C$_{26}$H$_{10}$F$_2$N$_4$S$_2$ (#2), P = 1 GPa by rVV10 → volume per atom 10.4 Å³/atom; vs experimental value: C26H10F2N4S2 (P-1) at ambient pressure: volume 11.63 Å³/atom (298 K, diffraction)
MoReGaC (#164) by HSE → volume per atom 13.1 Å³/atom
ScBiH$_2$ClI$_3$ (#156) by r²SCAN+D3(BJ) → direction-averaged hole mass m$_h$ (harmonic mean) 0.176 mₑ
InAlBi$_2$ (#38) by HSE → calculated band-gap energy 0.00 eV
Ca$_2$YSbO$_6$ (#225) by GW (G₀W₀@r²SCAN) → E$_{onset}$ (α = 10 μm⁻¹) 6.578 eV, optical reflectivity at a wavelength of 589 nm 9.000 %, real refractive index (589 nm) 1.857, extinction coefficient at 589 nm 0.000, real refractive index (193 nm) 2.504, extinction coefficient at 193 nm 0.095
BaAu$_2$SiS$_3$Se (#1) by GGA-PBEsol → formation energy -0.82 eV atom⁻¹
SrTaNiAs$_2$ (#119) by rMS-RPBEl → calculated band-gap energy 0.00 eV
Au$_3$InSbBi (#11) by MACE-MPA-0 (machine-learned potential) → volume per atom 24.0 Å³/atom
orthorhombic zinc germanium dinitride (#33), +0.75% strain applied along the [100] axis by HSE → calculated minimum direct energy gap 3.260 eV; vs experimental value: ZnGeN2 (Pna21): band gap 3.4 eV (vapor-liquid-solid grown, photoluminescence)
ScMn2 (Fd-3m) by HISS (remark: doubtful) → lowest zone-center optical phonon frequency (negative if imaginary) -49.50 cm⁻¹
Cr$_3$Co (#223) by rSCAN → magnetic moment per atom 0.65 μB/atom
BaRuPtO$_6$ (#149) by GGA-PBEsol → calculated band-gap energy 0.00 eV
MnCu4Hg5 (P4/mmm), +1.2% biaxial strain in the (001) plane by vdW-DF2 → electronic density of states near the Fermi level (within about 0.2 eV) 0.367 states/eV per atom, spin polarization near the Fermi level -26.20 %, highest spin magnetic moment among all atomic sites 3.888 μB
ScVIr$_6$ (#123) by DFT-LDA (remark: doubtful: it includes the strain energy of another functional's geometry) → formation energy -0.57 eV atom⁻¹
elemental sulfur (#63) by rev-vdW-DF2 → median photon energy of the optical transitions 2.850 eV
GaBPAs (#25) by GGA-PBEsol → calculated band-gap energy 0.00 eV
Nb$_2$WTiO$_8$ (#65) by WC → formation energy -2.60 eV atom⁻¹
diyttrium triselenide (#206) by MACE-MPA-0 (machine-learned potential) → volume per atom 29.5 Å³/atom
Cs$_2$InH$_5$ (#123), +2% strain applied along the [110] axis by HSE06+BSE → binding energy of the lowest zero-momentum exciton 0.596 eV
α-quartz germanium(IV) oxide (#152), +1.5% strain applied along the [1$\bar{1}$00] axis by PET-MAD-S 1.6 (machine-learned potential) → volume per atom 13.8 Å³/atom; vs experimental value: unstrained GeO2 (P3221): volume 13.53 Å³/atom (diffraction)
Ru6In5Sn (Cmmm), +1% biaxial strain in the (001) plane by r²SCAN → electronic density of states near the Fermi level (within about 0.4 eV) 0.935 states/eV per atom, E(ε) − E(0) 2.626 meV/atom, average in-plane stress (tensile positive) 2.645 GPa
MgHg2Te3 (P-3m1) by BLYP → electronic density of states near the Fermi level (within about 0.2 eV) 0.602 states/eV per atom
VSn$_2$S$_2$Se$_4$ (#12) by PBEsol+DMFT → maximum dynamically screened moment of a d shell in the paramagnetic state 1.291 μB, instantaneous d-shell moment (maximum over sites) 2.060 μB, mass enhancement m*/m 2.165
C$_{12}$H$_{10}$CuN$_{12}$ (#2), biaxially strained by +0.75% in the (001) plane by rVV10 → calculated band-gap energy 1.06 eV
Zn3Sb2 (P-3m1) by WC → electronic density of states near the Fermi level (within about 0.2 eV) 0.317 states/eV per atom
ZnRhTe (#216) by SOGGA → formation energy -0.28 eV atom⁻¹
CuBC4N4 (P-43m) by HSE → calculated minimum direct energy gap 4.935 eV
Al$_7$As$_4$Sb$_3$ (#146), +2.4% strain applied along the [0001] axis by GGA-PBEsol → m$_e$* 0.32 mₑ
FeNi7 (P-6m2) by GGA-PBEsol → electronic density of states near the Fermi level (within about 0.2 eV) 1.414 states/eV per atom, spin polarization near the Fermi level -76.20 %, highest spin magnetic moment among all atomic sites 2.768 μB, spin-orbit-induced magnetic anisotropy energy (positive for an easy axis) 0.000 meV/atom, MAE per unit volume (positive for easy-axis anisotropy) -0.002 MJ/m³, atomic orbital magnetic moment (most magnetic element) 0.050 μB
Sc4Ag2CuAl (R-3m) by r²SCAN → bulk modulus 88 GPa
Co$_4$Ru$_5$ (#139) by SevenNet-0 (machine-learned potential) (remark: without LO-TO splitting) → highest-frequency Γ mode without LO–TO splitting 232 cm⁻¹
Hg$_8$SeTe$_7$ (#25), biaxially strained by +1.2% in the (001) plane by r²SCAN → lattice parameter a 4.679 Å, unit-cell edge length b 9.364 Å, c-axis length 12.79 Å, mass per unit volume 7.635 g/cm3, average nearest-neighbor distance 2.813 Å, shortest Te nearest-neighbour distance 2.835 Å